Simulation summary

formula & symmetry & functional & remark & highest optical phonon frequency at Γ [cm^-1] & expt. \\
\hline
SbSeI (antimony selenoiodide) & Pnma, No. 62 & BLYP & it relaxed far from the starting structure; without LO-TO splitting & 213 & SbSeI (Pnma): highest zone-centre phonon = 206 cm⁻¹ (film, Raman scattering) \\
zinc blende indium antimonide & F-43m, No. 216 & vdW-DF3-opt2 & without LO-TO splitting & 169 & highest zone-centre phonon = 179.6 cm⁻¹ (zincblende, 300 K, polarized micro-Raman) \\
CaF$_2$ (calcium fluoride) & Fm-3m, No. 225 & PET-MAD, harmonic, on a structure that the potential relaxed and DFT didn't & without LO-TO splitting & 317 & highest zone-centre phonon = 320 cm⁻¹ (fluorite, Raman spectroscopy) \\
B4 zinc oxide & - & r²SCAN+D3 & without LO-TO splitting & 550 & highest zone-centre phonon = 551.7 cm⁻¹ (single crystal, 10 K, inelastic neutron scattering) \\
tetragonal sodium thioantimonate & - & r²SCAN-L & without LO-TO splitting & 384 & - \\
TiS$_3$ (titanium trisulfide) & P2$_1$/m, No. 11 & vdW-DF2 & without LO-TO splitting & 513 & highest zone-centre phonon = 559 cm⁻¹ (type B, Ag diatomic stretching mode, Raman scattering) \\
wurtzite cadmium selenide & - & rVV10 & without LO-TO splitting & 176 & - \\
zero-dimensional perovskite tetracesium lead hexabromide & R-3c, No. 167 & PBE0 & without LO-TO splitting & 120 & Cs4PbBr6 (R-3c): highest zone-centre phonon = 126 cm⁻¹ (film, Raman spectroscopy) \\
RuO$_2$ (ruthenium dioxide) & P4$_2$/mnm, No. 136 & revTPSS & without LO-TO splitting & 704 & highest zone-centre phonon = 716 cm⁻¹ (rutile, single crystal, B2g, highest of Raman-active modes only, Raman scattering) \\
α-germanium & - & r²SCANh & without LO-TO splitting & 303 & highest zone-centre phonon = 300.7 cm⁻¹ (diamond, single crystal, 298 K, Raman scattering) \\
zinc aluminate spinel & - & rev-vdW-DF2 & without LO-TO splitting & 749 & highest zone-centre phonon = 758 cm⁻¹ (single crystal, Raman) \\
scheelite-type BaMoO4 & I41/a & PBE+D3 & without LO-TO splitting & 882 & highest zone-centre phonon = 892 cm⁻¹ (spontaneous Raman) \\